Calculated properties

ordered In0.5Al0.5Br3 (space group R3, no. 146); r²SCAN+rVV10; E_f: -1.12 eV per atom
Zn2NH2F3 (space group P21/m, no. 11); r²SCAN; bulk elastic modulus: 56 GPa
Zn2PI (space group Pna21), Li on Zn's site; derived from HSE06, and from the study of a defect (r²SCAN+rVV10, against HSE06's band edges, with one trapped carrier's self-interaction removed); impurity acceptor level depth, measured from the closest band edge: 0.76 eV
Rh3Pd4As10P4 (space group P21/c), (100) surface, slab: large; r²SCAN; *NH3 adsorption energy ΔE from r2SCAN: -0.81 eV
ordered AgIn0.5Ga0.5Se2 (space group I-4, no. 82); HSE; calculated bandgap energy: 1.18 eV [measured: AgIn0.5Ga0.5Se2 (alloy, I-42d): band gap = 1.4 eV (optical transmission edge)]
Y2Te5O13 (space group P-1, no. 2); r²SCAN+rVV10; total magnetic moment per atom: 0.00 μB per atom
Ni3Y2Si6 (space group P-3m1, no. 164); r²SCAN; bulk elastic modulus: 133 GPa
AgTaO3 (space group R-3c), neutral Ag vacancy, Ag-rich; r²SCAN; energy of formation: 0.94 eV
Lu2S3(010) (space group Fddd, no. 70); the study of adsorption in HSE06+D4 (starting from r²SCAN's structures); energy of adsorption of sulfur from D4-corrected HSE06: -0.07 eV
Fe2MnSi (space group Ama2); r²SCAN; volumetric mass density: 6.85 g/cm3; cohesive energy E_c: 4.46 eV per atom; DOS at E_F: 0.729 per eV per atom
MgAc2O4 (space group I4/mmm, no. 139); HSE; calculated minimum vertical gap between the valence and conduction bands: 4.04 eV; calculated SOC-corrected band gap: 3.83 eV
AlP (space group P42/mnm, no. 136); G0W0@r²SCAN; calculated G₀W₀ gap: 2.89 eV [measured: AlP (zincblende, F-43m): band gap = 2.45 eV (298 K, indirect)]
SnCaO3 (space group Pnma, no. 62); HSE; volume per atom: 12.3 A^3/atom [measured: volume = 12.42 Å³/atom (diffraction)]
Au20Co18Ge3 (space group P-3, no. 147); r²SCAN; volume per atom: 14.6 A^3/atom
PdY2(110) (space group I4/mcm, no. 140); r²SCAN; surface energy per unit area: 1.15 J/m²
Ca4AlTaO8 (space group P21/c); HSE; calculated minimum vertical gap between the valence and conduction bands: 5.28 eV; calculated SOC-corrected band gap: 5.27 eV